Simulation summary

1. YNbO4 (space group Cmcm): MACE-MPA-0 (machine-learned potential) cell volume per atom 17.0 Å3/atom; vs measured: YNbO4 (C2/c): volume = 12.36 Å³/atom (diffraction)
2. scheelite strontium tungstate (space group I41/a): PET-OMAD-S (machine-learned potential) cell volume per atom 14.4 Å3/atom
3. LiCuZn2 (space group Immm): vdW-DF2 cell volume per atom 14.8 Å3/atom
4. SrPdCd4 (space group F-43m): PBEsol cell volume per atom 21.6 Å3/atom
5. Hg3Zn3S2Te4 (space group P3m1): HSE06 cell volume per atom 29.0 Å3/atom
6. K2SrIn (space group P4/mmm): mBEEF cell volume per atom 51.6 Å3/atom
7. wurtzite CdSe (space group P63mc): BEEF-vdW cell volume per atom 30.6 Å3/atom; vs measured: volume = 28.05 Å³/atom (diffraction)
8. tungsten(VI) oxide (space group Pbcm), +0.75% uniaxial strain along [100]: HSE06 cell volume per atom 13.9 Å3/atom; vs measured: unstrained WO3 (P21/c): volume = 13.22 Å³/atom (diffraction)
9. ordered TaGe0.5Si1.5 (space group Amm2): PET-MAD-S 1.6 (machine-learned potential) cell volume per atom 14.7 Å3/atom
10. Ti2CuIn (space group P4/mmm): HSE06 cell volume per atom 16.8 Å3/atom
11. TiAl3-type Pd3In (space group I4/mmm), +2.25% uniaxial strain along [110]: r2SCAN cell volume per atom 16.1 Å3/atom
12. LaInF6 (space group Fm-3m): r²SCAN+D4 cell volume per atom 21.3 Å3/atom
13. MnCo2In3 (space group P4/mmm): SevenNet-l3i5 (machine-learned potential) (remark: doubtful: it relaxed to a cell whose proportions differ from the given one's by over 8%) cell volume per atom 16.2 Å3/atom
14. VPd7 (space group I4/mmm), -1% uniaxial strain along [110]: r2SCAN cell volume per atom 14.6 Å3/atom
15. 2H-AuAlO2 (space group P63/mmc): PET-OMAD-S (machine-learned potential) cell volume per atom 11.1 Å3/atom
16. titanium aluminide (space group Cm): BEEF-vdW cell volume per atom 16.3 Å3/atom
17. MgCdZnS3 (space group P1): PBEsol cell volume per atom 22.0 Å3/atom
18. hexagonal diamond Si (space group P63/mmc): PBEsol cell volume per atom 20.0 Å3/atom; vs measured: Si (Fd-3m): volume = 20.02 Å³/atom (298 K, diffraction)
19. Cd4SSe2Te (space group I-42m): r2SCAN cell volume per atom 29.4 Å3/atom
20. rock-salt InP (space group Fm-3m), -0.75% uniaxial strain along [111]: LDA cell volume per atom 20.0 Å3/atom; vs measured: unstrained InP (F-43m): volume = 25.03 Å³/atom (diffraction)
21. MnPd2In (space group Fm-3m): HSE06 cell volume per atom 16.5 Å3/atom
22. Ba2CuO4 (space group I4/mmm): r2SCAN cell volume per atom 14.8 Å3/atom
23. Al2TaC3 (space group P-3m1), +1% biaxial strain in the (10-10) plane: r2SCAN cell volume per atom 10.4 Å3/atom
24. TaZrMo2P4 (space group Pmm2): r2SCAN cell volume per atom 15.7 Å3/atom
25. Cs6OSe2 (space group P-3m1): PBEsol cell volume per atom 36.7 Å3/atom
26. Pd4AuIn (space group C2/m), at 3 GPa: TM cell volume per atom 15.5 Å3/atom
27. magnesium boron nitride (space group P63/mmc), -0.75% biaxial strain in the (0001) plane: r²SCAN+rVV10 cell volume per atom 12.1 Å3/atom; vs measured: unstrained Mg3BN3 (P63/mmc): volume = 12.46 Å³/atom (diffraction)
28. SrPdAu4 (space group P-6m2): optB86b-vdW cell volume per atom 20.6 Å3/atom
29. CdZnPbO4 (space group Imma): r²SCAN+rVV10 cell volume per atom 13.3 Å3/atom
30. BeMg3Te4 (space group Cm), -0.5% uniaxial strain along [010]: SCAN+rVV10 cell volume per atom 30.3 Å3/atom
31. ordered Hg0.8Zn0.2Se0.8Te0.2 (space group Imm2): r2SCAN cell volume per atom 29.3 Å3/atom
32. AgIn2NiBiSb (space group C2), at 2 GPa: PBEsol cell volume per atom 20.8 Å3/atom